DFT results

- 2H-tungsten(IV) selenide: LDA V/N 19 Å3/atom; vs experimental value: volume 20.26 Å³/atom (diffraction)